First-principles data

Crystal & Space group & System & Method & Result & observed \\
\hline
Na$_2$InRhF$_8$ & P$\bar{1}$ & - & r2SCAN+rVV10 & magnetic moment per atom 0.0 μB/atom & - \\
Li$_2$AgSn & F$\bar{4}$3m & - & PBEsol & electron–phonon coupling constant times mean square phonon energy 159 meV²; logarithmically averaged phonon energy ħω_log 13.2 meV & - \\
Mg(ClO$_2$)$_2$ & Ccce & - & r2SCAN+rVV10 & magnetic moment per atom 0.0 μB/atom & - \\
Li$_2$MgGeO$_4$ & C2/m & - & HSE06 & calculated smallest direct gap 5.67 eV & Li2MgGeO4 (orthorhombic Pmn2_1, Pmn21): band gap 5.47 eV (powder, 300 K, diffuse reflectance spectroscopy) \\
GeCl2 & P41212 & - & r²SCAN & CBM effective mass 0.67 mₑ & - \\
Hf$_2$PtSi & Amm2 & - & rev-vdW-DF2 & atomic volume 18 Å^3/atom & - \\
HgBeF$_4$ & I4$_1$/a & temperature: 300 & Boltzmann equation in PET-MAD, on a structure that the potential relaxed and DFT didn't & mean lattice thermal conductivity κ$_L$ at 300 K (BTE, machine learning potential) 2.03 W/(m·K); highest principal lattice thermal conductivity at 300 K from the Peierls–Boltzmann equation with a machine-learned force field 2.43 W/(m·K); min. principal κ$_L$ (300 K, BTE, MLIP) 1.23 W/(m·K); anisotropy factor κ$_{lat}$(max)/κ$_{lat}$(min) at T = 300 K from the BTE with MLIP force constants 1.97; MLIP-BTE average κ$_{lat}$ at 300 K with no isotope scattering 2.03 W/(m·K); mean relative phonon linewidth at 300 K (BTE, machine-learning potential) 4.2 % & - \\
LaIr$_2$Ge$_2$ & P4/nmm & - & PBEsol, Reuss's bound at 300 K & bulk modulus in the Reuss approximation at 300 K calculated with the PBEsol functional 160 GPa & - \\
K$_3$HTe & Pm$\bar{3}$m & - & HSE06 & calculated smallest direct gap 4.00 eV & - \\
CuAlSn$_2$P$_4$ & I$\bar{4}$2m & - & r2SCAN+rVV10 & ρ 4.30 g/cc; cohesive energy (E$_{coh}$) 3.90 eV/atom & - \\
BiMnTe$_2$I & R3m & - & r2SCAN+rVV10 & atomic volume 33 Å^3/atom & - \\
Zn2ScNbO6 & R3 & - & a switching path (energies and Berry phases in r2SCAN) & intrinsic coercive electric field E$_c$ 4.9 MV/cm & - \\
YIrGe$_2$ & Immm & - & r²SCAN & magnetic moment per atom 0.0 μB/atom & - \\
Ga$_6$S$_7$ & P$\bar{3}$m1 & - & r²SCAN & low-frequency dielectric constant 10 & - \\
K$_2$S$_3$ & Cmc2$_1$ & - & r2SCAN+rVV10 & atomic volume 26 Å^3/atom & volume 27.08 Å³/atom (diffraction) \\
LaScS$_3$ & Cmcm & - & r²SCAN & ρ 4.17 g/cc; E$_{compound}$ − E$_{competing}$ phases 12 meV/atom; cohesive energy (E$_{coh}$) 5.75 eV/atom & - \\
Na$_4$Al$_3$Ge$_3$O$_{12}$I sodalite & - & - & r²SCAN & maximum thickness-mode coupling k_t² for longitudinal bulk acoustic waves 1.8 %; d$_{33}$,max 4.7 pC/N; maximum longitudinal piezoelectric stress coefficient 0.29 C/m2; max. clamped-film piezoelectric constant e31,f 0.26 C/m2; maximum piezoelectric voltage constant g$_{33}$ 95.2 mV m/N; maximum energy harvesting figure of merit e$_{31}$,f²/ε 1.4 GPa & - \\
Na$_2$LiSbSe$_3$ & P2$_1$3 & - & r2SCAN+rVV10 & atomic volume 25 Å^3/atom & - \\
rocksalt CuI & - & - & r2SCAN+rVV10 & atomic volume 23 Å^3/atom & CuI (F-43m): volume 29.08 Å³/atom (diffraction) \\
UIr2B2C & I4/mmm & - & PBE & heat of formation -0.4 eV/atom & - \\
K$_2$BaSnTe$_4$ & I$\bar{4}$2m & - & r2SCAN+rVV10 & ρ 4.76 g/cc; E$_{compound}$ − E$_{competing}$ phases 2 meV/atom; cohesive energy (E$_{coh}$) 3.35 eV/atom & K2BaSnTe4 (cubic): density 4.745 g/cm³ (single crystal, calculated from X-ray cell) \\
ScPd$_3$Au & Cmmm & - & PBEsol & heat of formation -0.7 eV/atom & - \\
3R-AgScO$_2$ & - & - & G0W0@r2SCAN & smallest direct energy gap from single-shot GW with r²SCAN orbitals and eigenvalues 4.34 eV; lowest direct bandgap relative to the fundamental bandgap (one-shot GW from r2SCAN) 0.64 eV & - \\
cubic perovskite SrTiO$_3$ & - & - & r²SCAN & m*$_{DOS}$,e 2.33 mₑ; minimum directional electron effective mass 0.69 mₑ; largest principal value of the conduction-band effective mass tensor 0.69 mₑ; energy of the next band above the CBM at the same k-point, relative to the CBM 0.00 eV; valence-band DOS effective mass 5.22 mₑ; hole effective mass in the lightest direction 1.84 mₑ & electron mass 1.8 mₑ (roughly, a density-of-states mass, at light doping, below 9 K, from the electronic specific heat, on Nb-doped single crystals) \\
Ga$_2$TeSe$_2$ & Cc & - & r2SCAN+rVV10 with independent particles and r2SCAN+rVV10's gap & IPA optical dielectric constant 8.48; polarization anisotropy of the absorption onset 0.15 eV & - \\
LiCu2VS4 & P-42m & temperature: 300 & Boltzmann equation in PBEsol & average lattice thermal conductivity at 300 K from the Boltzmann transport equation (PBEsol) 8.04 W/(m·K) & - \\
YZrN$_2$ & I4$_1$/amd & - & r2SCAN with the coupling to phonons & r2SCAN Sommerfeld coefficient 3.87 mJ/(mol K²) & - \\
LaInTe$_2$ & R$\bar{3}$m & - & derived from perturbation theory for the dielectric response (r2SCAN) & maximum refractive index n over all polarization directions 3.22; average Born effective charge of In 2.48 e & - \\
NaLi$_4$CuN$_2$ & Immm & - & r²SCAN & heat of formation -0.3 eV/atom & - \\
BeThB$_2$O$_6$ & Pca2$_1$ & - & HSE06 & calculated energy band gap 6.5 eV & - \\
Ca$_3$V$_2$O$_8$ & C2/m & - & r²SCAN & heat of formation -3.1 eV/atom & Ca3V2O8 (R3c): formation enthalpy -3782.5 kJ/mol (298 K) \\
Y$_3$CuCl$_3$ & Pm$\bar{3}$m & - & r2SCAN+rVV10 & magnetic moment per atom 0.0 μB/atom & - \\